First-principles data

Formula, Space group, Case, Method, Result, experiment
CaHN, Ama2, -, r2SCAN meta-GGA, theoretical bandgap energy 2.71 eV, -
VPd2Ni2, C2/m, -, PET-OMat-S (machine-learned potential), atomic volume 13.0 Å^3/atom, -
Ge₃Sn₃S₂Se₄, P3̄m1, -, PET-OMAD-S (machine-learned potential), ΔEf -0.33 eV per atom, -
Zn₂Zr₃HfN₂, Cm, -, PET-OMat-S (machine-learned potential), bulk modulus B 122 GPa, -
NiHfP, P6̄m2, ε_biax = -1.2% in the (0001) plane, r2SCAN+SOC, atomic volume 14.1 Å^3/atom, -
Cd₂SeTe, P3m1, -, DFT-LDA, lowest zone-centre optic mode frequency (negative when imaginary) 29.12 cm-1, -
MgSiO3 post-perovskite, Cmcm, -1% uniaxial strain along [010], HSE06+BSE, binding energy of the first direct exciton 0.494 eV; EX (lowest bright state) 6.608 eV; RI at 589 nm (incl. excitons) 1.808, unstrained MgSiO3 (phase not stated): refractive index = 1.65 (at 589 nm)
1T-SiTe₂, -, ε_biax = +1.2% in the (0001) plane, M06-SX, density of states N(E) averaged over approximately EF ± 0.2 eV 0.271 states/eV per atom; Fermi-surface average of vF 6.348 10⁵ m/s, -
Al₂BaO₄, Ama2, -, r2SCAN+D4, ΔEf -3.36 eV per atom, "Al2BaO4 (P63): formation enthalpy = -2324 kJ/mol, or -3.441 eV/atom (298 K, Kubaschewski's thermochemical tables)"
Pd₄PtNiMg₆, I4/mmm, +0.8% uniaxial strain parallel to [001], DFT-LDA, density of states N(E) averaged over approximately EF ± 0.4 eV 0.307 states/eV per atom, -
Lu2InF7, Cmmm, -, r2SCAN meta-GGA, density 6.082 g/cc; average nearest-neighbor distance ⟨dNN⟩ 2.249 Å; unit-cell edge length a 6.875 Å; cell length b 11.13 Å; c 4.268 Å; average distance from Lu to its 7 nearest neighbors 2.182 Å, -
Al₂ZnSe₄, P4̄2m, "under uniaxial strain of +1.5% in the [110] direction, other dimensions fixed", EV93, mean high-frequency relative permittivity 5.711; long-wavelength index of refraction (isotropic average) 2.390, -